CuFe5Pt2 in Cmmm by DFT-PBE → volume per atom 13 Å3/atom
HgZnSSe in P3m1, trigonal, -3% biaxial strain parallel to (0001) by DFT-PBE → volume per atom 24 Å3/atom
CsRbOs4O12 in I-4m2, tetragonal, -2% biaxial strain parallel to (001) by MACE-MPA-0 (machine-learned potential) → volume per atom 15 Å3/atom
HfN in P63/mmc, hexagonal, -0.5% biaxial strain parallel to (0001) by DFT-PBEsol → volume per atom 11 Å3/atom [measured: unstrained HfN (Fm-3m): volume 11.53 Å³/atom (diffraction)]
HgMgSeTe in R3m, rhombohedral by DFT-PBE → volume per atom 32 Å3/atom
TaZn2 in P63/mmc, hexagonal, +1% biaxial strain parallel to (0001) by PET-MAD-S 1.6 (machine-learned potential) → volume per atom 15 Å3/atom
NaSn2As2 in R-3m, rhombohedral, +0.5% biaxial strain parallel to (0001) by DFT-PBEsol → volume per atom 26 Å3/atom [measured: unstrained NaSn2As2 (R-3m): volume 25.55 Å³/atom (diffraction)]
KLiTe2 in P63/mmc, hexagonal, pressurized to 3 GPa by DFT-PBEsol → volume per atom 30 Å3/atom
InGaN2 in P3m1, trigonal by DFT (LDA) → volume per atom 13 Å3/atom
LaLuB6C6 in R3m, rhombohedral by DFT-PBEsol → volume per atom 10 Å3/atom
monoclinic K2SnCl6 by DFT-PBEsol → volume per atom 28 Å3/atom [measured: K2SnCl6 (P4/mnc): volume 27.61 Å³/atom (diffraction)]
Sn3GeO4 in Cm, monoclinic, ε_[001] = -1%, uniaxial by rev-vdW-DF2 → volume per atom 17 Å3/atom